First-principles data

Compound; Symmetry; System; Functional; V/N [Å³ per atom]; lab value
Rb2AgInBr4; No. 10; -; MACE-MPA-0 (machine-learned potential); 38; -
CoMnO3; No. 148; -; optPBE-vdW; 10; -
Pt5Sn; No. 189; -; LDA; 16; -
HfPt4Se9Te; No. 156; -; BEEF-vdW; 25; -
SnSi3; No. 156; -; AM05; 23; -
Ga5P2As2Sb; No. 119; -; r2SCAN; 23; -
Zn2GeTe4; No. 121; uniaxial strain ε = -0.75% along [100]; r2SCAN; 31; -
HgZn4Te5; No. 160; uniaxial strain ε = +1.5% along [1-100]; Stillinger-Weber (force field); 30; -
TiPd2Zn; No. 139; -; r2SCAN; 15; -
Y2AsSe; No. 59; -; PET-OMAD-S (machine-learned potential); 23; -
RbNaS; No. 129; uniaxial strain ε = -0.5% along [001]; PET-MAD-S 1.6 (machine-learned potential); 28; unstrained RbNaS (P4/nmm): volume = 27.78 Å³/atom (diffraction)
α-ThSiO4; -; -; PBEsol; 13; volume = 13.43 Å³/atom (diffraction)
V3W5; Im-3m; -; r²SCAN+rVV10; 15; -
Zr2MoIn; No. 123; -; r2SCAN; 20; -
Zr2AuGa; Pmmm; -; HSE06; 19; -
In2Ga2AlAs2Sb3; No. 8; -; MACE-MPA-0+D3(BJ) (machine-learned potential); 28; -